1. manganese disulphide in R-3m: HSE06 hybrid DFT theoretical smallest direct band-gap energy E_g,dir 1.36 eV
2. K2RuSbO6 in R-3: r2SCAN meta-GGA maximum local magnetic moment 1.37 μ_B, μ_0M 0.00 T, energetic preference for ferromagnetism over the lowest-lying alternative ordering -257 meV per magnetic atom
3. intermetallic Li3Hg in I4132: r2SCAN meta-GGA net magnetic moment μ 0.0 Bohr magnetons per atom
4. NaCuO in P4/mmm: r2SCAN+rVV10 ΔE_f -1.0 eV atom⁻¹
5. Sr2CuSbO6 in P-1: r2SCAN meta-GGA net magnetic moment μ 0.0 Bohr magnetons per atom
6. intermetallic Ni2Rh in Immm: GGA-PBE mass per unit volume 10.02 g/cm³, energy relative to competing phases 26 meV per atom, E_coh 5.05 eV atom⁻¹, DOS at E_F 1.01 per eV per atom
7. intermetallic TaW3 in P4/mmm: GGA-PBE net magnetic moment μ 0.0 Bohr magnetons per atom
8. Ba3Cd2O3S2 in R3m: evGW0 from PBE E_g^dir (evGW₀) 3.59 eV
9. antifluorite Li2Se in Fm-3m: r2SCAN+rVV10 atomic volume 18 Å^3/atom [measured: volume 18.05 Å³/atom (diffraction)]
10. UCo in I213: r2SCAN meta-GGA ΔE_f -0.1 eV atom⁻¹
11. iron chromium oxide (FeCrO3) in R-3: r2SCAN+rVV10 atomic volume 10 Å^3/atom
12. zinc beryllium oxide (ZnBe2O3) in Cc: r2SCANh ΔE_f -2.5 eV atom⁻¹